Calculated properties

DFT-r2SCAN gives ReMoS$_2$Se$_2$ (Pm) a calculated bandgap energy of 0.0 eV. PET-OMat-S (machine-learned potential) predicts that Ag3Cu3Sn2 (R3m) has a V/N of 17 A^3/atom. SevenNet-0 (machine-learned potential) gives the copper niobium oxide CuNbO$_3$ (R$\bar{3}$) a formation energy from the elements of -1.8 eV per atom. DFT-PBEsol gives MoSi$_3$C$_4$ (P3m1) a formation energy from the elements of 0.0 eV per atom. DFT-r2SCAN gives Na$_3$PaF$_8$ (sodium octafluoroprotactinate(V)) (I4/mmm) (uniaxial strain ∥ [001]: +1.2%) a V/N of 13 A^3/atom. When unstrained Na3PaF8 (I4/mmm) is measured, the volume is 13.79 Å³/atom (diffraction). DFT-PBE predicts that a 2D sheet of BiSbSeTe$_2$ (isotropic in-plane strain of +2%) (remark: without LO-TO splitting) has a highest phonon wavenumber at q = 0 (without LO–TO splitting) of 165 cm^-1. DFT-PBEsol predicts that intermetallic Fe$_2$Co$_3$Ni$_3$ (P$\bar{4}$m2) ((001) plane strained biaxially by -0.8%) has a cell parameter a of 3.477 Å, a cell length c of 6.952 Å, a crystallographic density D$_x$ of 9.179 g/cm^3, an average nearest-neighbor distance ⟨d$_{NN}$⟩ of 2.452 Å, a min. Co–1NN distance of 2.451 Å and a distance from cobalt to the furthest atom in its first coordination sphere of 2.465 Å. DFT-PBEsol predicts that Nb$_2$CN (R$\bar{3}$m) (remark: doubtful: it includes the strain energy of another functional's geometry) has a total-energy difference E − E(ordered P4/mmm) of -31.27 meV/atom. DFT-r2SCAN predicts that the niobium titanium oxide NbTi$_3$O$_8$ (C2/m) ((100) plane strained biaxially by +1.2%) has a calculated bandgap energy of 0.0 eV. DFT-PBE gives Li$_8$PbO$_6$ (octalithium plumbate) (R$\bar{3}$) (remark: without LO-TO splitting) a highest phonon wavenumber at q = 0 (without LO–TO splitting) of 598 cm^-1. DFT-PBE predicts that La3FeAl2O9 (P4/mmm) (at 4 GPa) (remark: doubtful: the k-mesh, or the interpolation on it, may be too coarse) has a largest local spin magnetic moment μ$_{spin}$ of 2.205 μB. DFT-r2SCAN predicts that Zr$_2$WSiO$_8$ (R3m) has a V/N of 26 A^3/atom.